Formula & Symmetry & Case & Functional & Remark & Result & measured \\
\hline
RbLiCrO$_{4}$ & #173 & - & r²SCAN & - & computed widest gap near the Fermi level 3.265 eV; computed gap between filled and empty levels 3.265 eV & - \\
Ga8PAs5Sb2 & Pmm2 & Bi substituting for As (site 2 of 3), 1 in 10 & r²SCAN & - & computed widest gap near the Fermi level 0.383 eV; computed gap between filled and empty levels 0.383 eV & - \\
SbSI & #12 & substitutional Te on the I site, substituted fraction x = 1/12 & HSE06+D3(BJ) & - & computed widest gap near the Fermi level 1.055 eV; net spin moment of the cell 1 μB; largest spin moment on one atom 0.550 μB & undoped SbSI (paraelectric orthorhombic Pnma): band gap 1.89 eV (single crystal, 300 K, optical absorption spectroscopy) \\
Sc$_{3}$In$_{3}$Al$_{2}$N$_{8}$ & #156 & neutral In-site vacancy, 32-site supercell & GW (G0W0 from r2SCAN) & - & computed widest gap near the Fermi level 1.189 eV; computed gap between filled and empty levels 1.189 eV & - \\
Ba$_{2}$Ag$_{2}$SeTeF$_{2}$ & #99 & - & HSE06 & - & computed widest gap near the Fermi level 2.242 eV; computed gap between filled and empty levels 2.242 eV & - \\
Al$_{4}$P$_{2}$AsSb & #38 & - & HSEsol & - & computed widest gap near the Fermi level 1.008 eV; computed gap between filled and empty levels 1.008 eV & - \\
Pb$_{3}$Cd$_{3}$S$_{5}$Se & #1 & neutral Pb-on-S antisite (site 3 of 5), 24-site supercell & HSE06 & - & computed widest gap near the Fermi level 0.564 eV; computed gap between filled and empty levels 0.000 eV & - \\
ScGa$_{2}$AlN$_{4}$ & #115 & neutral Ga-site vacancy, 32-site supercell & HSE06 & doubtful: a hybrid seldom loses a moment, so this one has probably kept a false state from its start & computed widest gap near the Fermi level 1.826 eV; computed gap between filled and empty levels 0.000 eV; net spin moment of the cell 0.000 μB; largest spin moment on one atom 0.000 μB & - \\
wurtzite ZnS & #186 & substitutional Se on the Zn site, substituted fraction x = 1/18 & PBEsol & - & computed widest gap near the Fermi level 1.311 eV; computed gap between filled and empty levels 1.311 eV & undoped ZnS (2H, P63mc): band gap 3.91 eV (2 K, gap at Gamma) \\
beta-CuCNS & #186 & substitutional Te on the S site, substituted fraction x = 1/8 & HSE06 & - & computed widest gap near the Fermi level 3.008 eV; computed gap between filled and empty levels 3.008 eV & undoped CuCNS (P63mc): band gap 3.6 eV \\
ordered In$_{0.625}$Ga$_{0.375}$As & #6 & - & r2SCAN+rVV10 & - & computed widest gap near the Fermi level 0.249 eV; computed gap between filled and empty levels 0.249 eV & - \\
Tl$_{6}$SI$_{4}$ & #128 & - & PBEsol & - & computed widest gap near the Fermi level 1.335 eV; computed gap between filled and empty levels 1.335 eV & band gap 2.04 eV (direct) \\
Pb4S3Se & Fmm2 & Sb substituting for Pb (next to 5 S and 1 Se), 1 in 16 & HSE06 & - & computed widest gap near the Fermi level 0.851 eV; computed gap between filled and empty levels 0.000 eV & - \\
CaInO$_{2}$Cl & #12 & - & HSE12s & - & computed widest gap near the Fermi level 4.596 eV; computed gap between filled and empty levels 4.596 eV & - \\
BSF & #38 & neutral S-site vacancy, 24-site supercell & HSE06+D3(BJ) & - & computed widest gap near the Fermi level 3.796 eV; computed gap between filled and empty levels 3.796 eV & - \\
ReSi$_{5}$N$_{8}$ & #1 & pair in the far arrangement & WC & doubtful & computed widest gap near the Fermi level 1.510 eV & - \\
GdTaO4 & P2/c & Sn substituting for Ta, 1 in 4 & HSE06 & - & computed widest gap near the Fermi level 5.010 eV; computed gap between filled and empty levels 0.224 eV; net spin moment of the cell 27 μB; largest spin moment on one atom 6.848 μB & - \\
AlSCl & - & neutral Al-site vacancy in a sheet, 36-site supercell & LDA & - & computed widest gap near the Fermi level 2.892 eV; computed gap between filled and empty levels 0.546 eV & - \\
La$_{2}$MoO$_{6}$ & #14 & neutral interstitial He atom, 36-site supercell & r²SCAN & - & computed widest gap near the Fermi level 2.733 eV; computed gap between filled and empty levels 2.733 eV & undoped La2MoO6 (I-42m): band gap 3.65 eV (powder, absorption edge from reflection spectrum) \\
zircon-type LuVO4 & I41/amd & Te substituting for V, 1 in 8 & r²SCAN & - & computed widest gap near the Fermi level 2.326 eV; computed gap between filled and empty levels 0.892 eV & undoped LuVO4 (I41/amd): band gap 3.79 eV (normal-incidence reflectance maximum) \\
TiGeN$_{2}$O & #9 & substitutional Ga on the Ge site, substituted fraction x = 1/6 & DD-RSH-CAM & - & computed widest gap near the Fermi level 3.191 eV; computed gap between filled and empty levels 1.703 eV; net spin moment of the cell 1 μB; largest spin moment on one atom 0.646 μB & - \\
Ti$_{3}$SiO$_{8}$ & #10 & substitutional Al on the Si site, substituted fraction x = 1/4 & HSE06 & - & computed widest gap near the Fermi level 2.986 eV; computed gap between filled and empty levels 0.000 eV & - \\
La2Cd2PSbO2 & P4mm & S substituting for O, 1 in 8 & DSH & - & computed widest gap near the Fermi level 1.375 eV; computed gap between filled and empty levels 1.375 eV & - \\
NaNb$_{3}$O$_{8}$ & #59 & substitutional N on the O site (site 4 of 5), substituted fraction x = 1/32 & r²SCAN & - & computed widest gap near the Fermi level 1.862 eV; computed gap between filled and empty levels 1.862 eV & - \\
InGa$_{3}$Se$_{3}$S & #160 & substitutional Cd on the Ga site (next to 1 Ga and 3 S), substituted fraction x = 1/12 & N12 & - & computed widest gap near the Fermi level 0.572 eV; computed gap between filled and empty levels 0.000 eV & - \\
CdZn$_{3}$S$_{2}$Se$_{2}$ & #6 & neutral Se-site vacancy (next to 4 Zn), 32-site supercell & HISS & - & computed widest gap near the Fermi level 2.796 eV; computed gap between filled and empty levels 2.796 eV & - \\
GaAl5PAs5 & Pmm2 & - & evGW0@r2SCAN & - & computed widest gap near the Fermi level 1.816 eV; computed gap between filled and empty levels 1.816 eV & - \\
CsAlTe3 & P21/c & neutral Te interstitial, 40-atom cell & HSE06 & - & computed widest gap near the Fermi level 1.811 eV; computed gap between filled and empty levels 1.811 eV & - \\
Cd$_{3}$ZnSSe$_{3}$ & #156 & - & evGW0@r2SCAN & - & computed widest gap near the Fermi level 1.501 eV; computed gap between filled and empty levels 1.501 eV & - \\
Sr$_{3}$HfFe$_{2}$O$_{9}$ & #164 & substitutional Mn on the Fe site, substituted fraction x = 1/6 & HSE06 & - & computed widest gap near the Fermi level 0.768 eV; net spin moment of the cell 23 μB & - \\
monoclinic LaTaO$_{4}$ & #14 & - & rMS-RPBEl & - & computed widest gap near the Fermi level 3.684 eV; computed gap between filled and empty levels 3.684 eV & - \\
La$_{2}$WO$_{6}$ & #14 & - & HSE06 & - & computed widest gap near the Fermi level 4.813 eV; computed gap between filled and empty levels 4.813 eV & - \\